Calculated properties

NaBaAs (P-6m2)
functional: PET-OMAD-S (machine-learned potential)
remark: without LO-TO splitting
highest zone-center phonon frequency: 235 cm⁻¹

WAu2 (Immm)
functional: PET-OMat-S (machine-learned potential)
remark: without LO-TO splitting
highest zone-center phonon frequency: 145 cm⁻¹

27R-carborundum, +3% uniaxial strain along [1-100], other dimensions held
functional: non-SCC DFTB (tight binding)
remark: without LO-TO splitting
highest zone-center phonon frequency: 780 cm⁻¹
experiment: unstrained SiC (3C (zinc blende), F-43m): highest zone-centre phonon = 797.5 cm⁻¹ (292 K, FTIR reflectance)

Li3YSc2S3Te3 (P31m), +1.6% biaxial strain in the (10-10) plane
functional: PBEsol
remark: without LO-TO splitting
highest zone-center phonon frequency: 362 cm⁻¹

PtPbSeTe (Pmn2_1)
functional: r2SCAN+rVV10
remark: without LO-TO splitting
highest zone-center phonon frequency: 224 cm⁻¹

Ga3AlNAs3 (P3m1)
functional: SevenNet-l3i5 (machine-learned potential)
remark: without LO-TO splitting
highest zone-center phonon frequency: 458 cm⁻¹

Mg2BN2Br (C2/c)
functional: PBEsol
remark: without LO-TO splitting
highest zone-center phonon frequency: 1731 cm⁻¹

LuInS2 (R3m)
functional: N12
remark: without LO-TO splitting
highest zone-center phonon frequency: 278 cm⁻¹

diphosphorus trisulfide (P2S3) (Pnma)
functional: rVV10
remark: without LO-TO splitting
highest zone-center phonon frequency: 489 cm⁻¹

Pb2CdSnTe4 (R3m), +2% uniaxial strain along [0001], other dimensions held
functional: r²SCAN
remark: without LO-TO splitting
highest zone-center phonon frequency: 129 cm⁻¹

Rh4Ni (I4/m), at 5 GPa
functional: HSE03
remark: without LO-TO splitting
highest zone-center phonon frequency: 236 cm⁻¹

strontium orthogermanate (Sr2GeO4) (Ama2), -3% biaxial strain in the (010) plane
functional: PBEsol
remark: without LO-TO splitting
highest zone-center phonon frequency: 749 cm⁻¹

Cu2Sb-type MnGeAl
functional: PBEsol
remark: without LO-TO splitting
highest zone-center phonon frequency: 361 cm⁻¹

orthorhombic perovskite yttrium indate
functional: r²SCAN
remark: without LO-TO splitting
highest zone-center phonon frequency: 630 cm⁻¹
experiment: YInO3 (P63cm): highest zone-centre phonon = 611 cm⁻¹ (powder, 295 K, Raman)

beta-dialuminium titanium pentaoxide
functional: r²SCAN
remark: without LO-TO splitting
highest zone-center phonon frequency: 896 cm⁻¹

rhombohedral Sb (R-3m)
functional: SevenNet-l3i5 (machine-learned potential)
remark: without LO-TO splitting
highest zone-center phonon frequency: 150 cm⁻¹
experiment: highest zone-centre phonon = 150.1 cm⁻¹ (rhombohedral beta-antimony, Raman microscopy)

MgNbOsGa (F-43m)
functional: PBEsol
remark: without LO-TO splitting
highest zone-center phonon frequency: 333 cm⁻¹

Pt2AgAu (P2/m), +2% biaxial strain in the (001) plane, other dimensions held
functional: PBEsol
remark: without LO-TO splitting
highest zone-center phonon frequency: 182 cm⁻¹

Mg3HgS2Se2 (R3m)
functional: r²SCAN
remark: without LO-TO splitting
highest zone-center phonon frequency: 372 cm⁻¹

HgMg3SeTe3 (P3m1)
functional: PBEsol
remark: without LO-TO splitting
highest zone-center phonon frequency: 294 cm⁻¹

AgPbAlTe3 (Cm), on the lattice of AgCdAlTe3
functional: PET-OMat-S+D3(BJ) (machine-learned potential)
remark: without LO-TO splitting
highest zone-center phonon frequency: 362 cm⁻¹

CaYC4 (Cmmm), +3% uniaxial strain along [001]
functional: N12
remark: without LO-TO splitting
highest zone-center phonon frequency: 1836 cm⁻¹

InGa5Sb6 (P3m1)
functional: MACE-MPA-0+D3(BJ) (machine-learned potential)
remark: without LO-TO splitting
highest zone-center phonon frequency: 208 cm⁻¹

HfTa2VC3 (R3m)
functional: PBEsol
remark: without LO-TO splitting
highest zone-center phonon frequency: 704 cm⁻¹